* chromium vanadate (CrVO₄) (#74): r²SCAN+U computed energy band gap 1.1 eV [lab value: CrVO4 (orthorhombic CrVO4-type (phase III), Cmcm): band gap 2.62 eV (powder, 300 K, optical absorption)]
* Zr₄CoNi₃Ge₄ (#215): r2SCAN meta-GGA maximum on-site magnetic moment 1.10 Bohr magnetons, μ_0M_s 0.06 T, absolute spin polarisation at the Fermi level 91 %, ferromagnetic stabilization energy relative to the lowest competing magnetic order 14 meV per magnetic atom
* AgBi₅Se₈ (#216): G0W0 with spin-orbit coupling computed energy band gap 1.2 eV
* Sc₃SiC (#63): r2SCAN meta-GGA enthalpy of formation -0.7 eV/atom
* BaIrGe₃ (#65): r2SCAN meta-GGA atomic volume 23 Å^3/atom
* Ba₃Pt₂TiO₉ (#194): r2SCAN meta-GGA shear modulus 57 GPa, Young's modulus E 151 GPa
* Zr₂VW₂ReO₁₆ (#2): G0W0 from r²SCAN computed electronic energy gap Eg in the G0W0 approximation 2.42 eV
* Sb₄TeSe₅ (#8): G0W0 from r²SCAN (with r²SCAN's spin-orbit coupling added) computed lowest direct G₀W₀ quasiparticle gap including SOC 0.89 eV, computed Eg,dir − Eg (G0W0+SOC) 0.14 eV
* AgCu₂TaTe₂Se₂ (#35): an optimally tuned hybrid (PBE-based) tuned SR EXX fraction 26.3 %, quadratic spread of the Wannier function used to tune the functional 3.30 Å²
* LiNb8O10 (Pmmm): HSE06 hybrid DFT computed energy band gap 0.0 eV
* thorium pyrophosphate (ThP₂O₇) (#4), (101) facet: r2SCAN meta-GGA valence band maximum below the vacuum level 7.6 eV
* AgTi₃Se₆ (#162), (112̄0) facet: r2SCAN meta-GGA workfunction 5.4 eV